Calculated properties

DFT-r2SCAN run on BaN6 (P21/m), (010) surface, 10.8 Å film finished: calculated smallest valence-to-conduction band gap at the same k-point = 4.206 eV
HISS run on Rb2LiVS4 (Fddd), (010) surface, 9.8 Å film finished: calculated smallest valence-to-conduction band gap at the same k-point = 2.290 eV
HSE12s run on monoclinic gallium selenide Ga2Se5 (C2/m), isolated sheet, 1-layer-thick film finished: calculated smallest valence-to-conduction band gap at the same k-point = 2.555 eV
DFT-HSE06 run on monoclinic rubidium silver chloride Rb2AgCl7 (C2/m) finished: calculated smallest valence-to-conduction band gap at the same k-point = 1.877 eV
DFT (LDA) run on PtS2Cl2 (C2/m), sheet, 2 layers finished: calculated smallest valence-to-conduction band gap at the same k-point = 0.690 eV
DFT-r2SCAN run on trigonal lithium thallium gallium fluoride LiTl2GaF6 (P-3m1) finished: calculated smallest valence-to-conduction band gap at the same k-point = 5.323 eV
DFT-HSE06 run on triclinic LiC2HO2 (P-1) finished: calculated smallest valence-to-conduction band gap at the same k-point = 4.966 eV
DFT-HSE06 run on orthorhombic BaCrO4 (barium chromate(VI)) (Cmcm), (100) surface, film thickness 7.7 Å finished: calculated smallest valence-to-conduction band gap at the same k-point = 4.423 eV; vs expt.: bulk BaCrO4 (Pnma): band gap = 2.6 eV
DFT-HSE06 run on rhombohedral lead cadmium tin sulfide Pb2CdSn2S5 (11-20) surface (R-3m), film thickness 8.1 Å finished: calculated smallest valence-to-conduction band gap at the same k-point = 1.946 eV
r2SCAN+rVV10 run on monoclinic ZnMoO4 (zinc molybdenum oxide) (C2/c), isolated sheet, 2 layers thick finished: calculated smallest valence-to-conduction band gap at the same k-point = 3.276 eV; vs expt.: bulk ZnMoO4 (wolframite, P2/c): band gap = 3.22 eV
DFT-r2SCAN run on CuPt-ordered Ga2PAs (R3m), (11-20) surface, 7.8 Å film finished: calculated smallest valence-to-conduction band gap at the same k-point = 1.950 eV; vs expt.: GaP0.5As0.5 (alloy, F-43m): smallest direct gap = 2.04 eV (polycrystal, 1e+17 carriers per cm³, 300 K, electroreflectance)
HSE12+SOC run on laurionite-type SrHOI finished: calculated smallest valence-to-conduction band gap at the same k-point = 4.988 eV
HSEsol run on tetragonal AgLiSO4 (I-4) finished: calculated smallest valence-to-conduction band gap at the same k-point = 5.209 eV
DFT-HSE06 run on orthorhombic CdTe (cadmium(II) telluride) (Pnma), (001) surface, film thickness 7.7 Å (remark: doubtful: the cells may differ in a second way, such as a distortion that only some of them made, so their differences needn't come from the stated change) finished: calculated smallest valence-to-conduction band gap at the same k-point = 2.216 eV; vs expt.: bulk CdTe (F-43m): band gap = 1.49 eV (300 K)
DFT-r2SCAN run on rhombohedral Ba4N2HBr (11-20) surface (R-3m), film thickness 10.0 Å finished: calculated smallest valence-to-conduction band gap at the same k-point = 1.227 eV
DFT-HSE06 run on orthorhombic Rb2GeClBr3 (100) surface (Immm), film thickness 12.9 Å finished: calculated smallest valence-to-conduction band gap at the same k-point = 2.141 eV
HISS run on tetragonal radium beryllium phosphide RaBe2P2 (I4/mmm) finished: calculated smallest valence-to-conduction band gap at the same k-point = 1.376 eV, directional harmonic mean hole mass ⟨1/mh*⟩⁻¹ = 0.272 m_0
DFT-HSE06 run on monoclinic SrSbO2Cl (P2_1/m) finished: calculated smallest valence-to-conduction band gap at the same k-point = 4.742 eV
DFT-HSE06 run on rhombohedral calcium antimonide CaSb (11-20) surface (R3m), film thickness 9.7 Å finished: calculated smallest valence-to-conduction band gap at the same k-point = 0.394 eV
HSE03 run on ramsdellite titanium(IV) oxide (100) surface, film thickness 18.8 Å finished: calculated smallest valence-to-conduction band gap at the same k-point = 4.061 eV; vs expt.: bulk TiO2 (anatase, I41/amd): smallest direct gap = 3.98 eV (experiment quoted from earlier work)
DFT-HSE06 run on monoclinic Zn2Pb3S2Te3 (010) surface (Cm), film thickness 4.1 Å finished: calculated smallest valence-to-conduction band gap at the same k-point = 2.304 eV
DFT-HSE06 run on baddeleyite-type TaNO finished: calculated smallest valence-to-conduction band gap at the same k-point = 3.364 eV; vs expt.: smallest direct gap = 2.67 eV (powder, optical)
SCAN run on PbCd3Se2Te2 (Amm2) finished: calculated smallest valence-to-conduction band gap at the same k-point = 1.494 eV
N12-SX run on 2H-copper aluminum dioxide finished: calculated smallest valence-to-conduction band gap at the same k-point = 3.652 eV
r2SCAN+SOC run on orthorhombic thallium cadmium antimonide TlCdSb (010) surface (Pnma), film thickness 4.9 Å finished: calculated smallest valence-to-conduction band gap at the same k-point = 0.790 eV
HSE12+SOC run on tetragonal Hg2CuBS4 (100) surface (I-4), film thickness 5.4 Å finished: calculated smallest valence-to-conduction band gap at the same k-point = 3.367 eV
r2SCAN+rVV10 run on orthorhombic strontium thorium bromide SrThBr6 (Pmma), isolated sheet, 2 layers thick finished: calculated smallest valence-to-conduction band gap at the same k-point = 2.917 eV
DFT-HSE06 run on orthorhombic TaYN2O (100) surface (Pnma), film thickness 8.5 Å finished: calculated smallest valence-to-conduction band gap at the same k-point = 2.646 eV; vs expt.: bulk TaYN2O (alloy, Pnma): band gap = 2.1 eV (diffuse reflectance)
DFT-r2SCAN run on KPbF2Br (Cmcm) finished: calculated smallest valence-to-conduction band gap at the same k-point = 4.750 eV
DFT-PBEsol run on tetragonal beryllium zinc sulfide BeZn4S5 (100) surface (I-4m2), film thickness 7.4 Å finished: calculated smallest valence-to-conduction band gap at the same k-point = 2.672 eV
DFT-r2SCAN run on trigonal CdPb2SeTe2 (11-20) surface (P3m1), film thickness 6.6 Å finished: calculated smallest valence-to-conduction band gap at the same k-point = 1.028 eV
HSEsol run on sodium titanium oxide Na2TiO3, (001) slab, thickness ~8 Å, Li replacing the outermost Na atoms finished: calculated smallest valence-to-conduction band gap at the same k-point = 5.250 eV